First-principles data

Task: estimate the DFT-PBE result for SiPb in P6$_{3}$mc, hexagonal.
Answer: volume 30.7 Å³ per atom

Q: What does MACE-MPA-0 (machine-learned potential) give for Ni$_{7}$Pt in Fm-3m, cubic?
A: The volume is 11.6 Å³ per atom.

Task: estimate the DFT-PBEsol result for TaRuIrCo in Pmmm (-0.8% uniaxial strain along [100]).
Answer: volume 13.6 Å³ per atom

Q: What does DFT-r2SCAN give for KScZr2O6 in Amm2?
A: The volume is 14.1 Å³ per atom.

Task: estimate the PBE+D3(BJ) result for CaF2 in Fm-3m.
Answer: volume 13.6 Å³ per atom
In experiments on it, the volume is 13.50 Å³/atom (100 K, diffraction).

Task: estimate the DFT-PBE result for Ga3BAs4 in R3m.
Answer: volume 21.3 Å³ per atom

Q: What does MACE-MPA-0+D3(BJ) (machine-learned potential) give for lithium metatantalate in Pm-3m, cubic?
A: The volume is 12.3 Å³ per atom.
When LiTaO3 (R3c) is measured, the volume is 10.57 Å³/atom (293 K, diffraction).

Task: estimate the DFT-PBE result for 4H-carborundum (started as P63mc).
Answer: volume 10.5 Å³ per atom
In the lab, SiC (R3m) shows a volume of 10.33 Å³/atom (diffraction).

Task: estimate the PET-OMat-S (machine-learned potential) result for MnZn$_{2}$Te$_{3}$ in Cm, monoclinic (+0.8% uniaxial strain along [100]).
Answer: volume 30.3 Å³ per atom

Task: estimate the SevenNet-0 (machine-learned potential) result for MnCoPt in I4mm (+1% biaxial strain in the (100) plane).
Answer: volume 13.2 Å³ per atom

Q: What does DFT-PBE give for NaTl-type lithium aluminide (at 8 GPa)?
A: The volume is 14.2 Å³ per atom.

Q: What does DFT-PBEsol give for WMo$_{2}$ in P-3m1, trigonal?
A: The volume is 15.5 Å³ per atom.